{"formula": "HfZr₄", "sg": "P6̄m2, #187", "xc": "r2SCAN", "density of states within about 0.4 eV of the Fermi level [states/eV per atom]": 0.983}
{"formula": "NiCuSi", "sg": "F-43m", "xc": "optB88-vdW", "density of states within about 0.4 eV of the Fermi level [states/eV per atom]": 0.466}
{"formula": "alpha-SnSe", "sg": "Pnma", "xc": "HSE06", "calculated band gap [eV]": 1.02, "measured": "band gap = 0.9 eV (approximate)"}
{"formula": "LiScTe₄", "sg": "P2₁/c, #14", "case": "(001)-oriented surface, 10.4 Å thin film", "xc": "PBEsol", "mean distance to the nearest neighbour [Å]": 2.794, "distance between the film's outermost nuclei [Å]": 8.595, "shortest distance between two atoms [Å]": 2.769}
{"formula": "zinc blende ZnS", "sg": "F4̄3m, #216", "xc": "PET-MAD-S 1.6 (machine-learned potential)", "volume [Å³ per atom]": 19.6, "measured": "volume = 20.51 Å³/atom (diffraction)"}
{"formula": "IrMoO5", "sg": "Amm2", "case": "neutral Mo vacancy, under +1.2% of biaxial strain in the (001) plane (on the ordered crystal's own axes), 28-atom cell", "xc": "PBEsol", "mean outward shift of the defect site's first shell of neighbours [Å]": 0.190, "largest shift of a host atom [Å]": 0.617}
{"formula": "Ta2AsP", "sg": "Imm2", "case": "Sn substituting for Ta (next to 2 As and 4 P), 1 in 18", "xc": "r2SCAN", "density of states within about 0.4 eV of the Fermi level [states/eV per atom]": 0.224}
{"formula": "trirutile magnesium ditantalate", "case": "(001)-oriented surface, 13.8 Å thin film", "xc": "PET-MAD-S 1.6 (machine-learned potential)", "surface energy [J/m²]": 2.30}
{"formula": "Fe₃CoPdNi", "sg": "P4mm, #99", "case": "substitutional aluminum on the iron site (Al_Fe) (site 5 of 6), 16.7% Al-doped", "xc": "PBEsol", "lattice constant a [Å]": 2.655, "lattice constant c [Å]": 20.04, "mean distance from the doped site to its 12 nearest neighbours [Å]": 2.525, "change in volume per atom [%]": 0.789}
{"formula": "10H-PbI2", "sg": "P3m1", "case": "sheet, 2 layers", "xc": "PBE0@PBE", "electron affinity [eV]": 3.26}
{"formula": "BN (boron nitride)", "case": "substitutional germanium on the boron site (Ge_B) in a sheet, substitution level 1/16", "xc": "r²SCAN+rVV10", "net spin moment of the cell [μB]": 1, "largest spin moment on one atom [μB]": 0.314}
{"formula": "GaAlAs₂", "sg": "P3m1, #156", "case": "(112̄0)-oriented surface, 12.0 Å thin film", "xc": "r²SCAN+D4", "surface energy [J/m²]": 0.83}
{"formula": "Co₃Pd₂", "sg": "I4/mmm, #139", "xc": "PBE", "net magnetic moment [μB per atom]": 1.20}
{"formula": "GaIn2P2As", "sg": "P3m1", "case": "Pb substituting for Ga, 1 in 4", "xc": "PET-OMAD-S+D3(BJ) (machine-learned potential)", "substitution energy [eV]": 1.42}
{"formula": "ZrTiNbN₃", "sg": "Imm2, #44", "xc": "PBE", "density of states within about 0.2 eV of the Fermi level [states/eV per atom]": 0.403}
{"formula": "AuAg2", "sg": "P-3m1", "case": "In substituting for Ag, 25% In", "xc": "PBE", "lattice constant a [Å]": 3.030, "lattice constant c [Å]": 7.136, "mean distance from the doped site to its 12 nearest neighbours [Å]": 3.038, "change in volume per atom [%]": 6.059}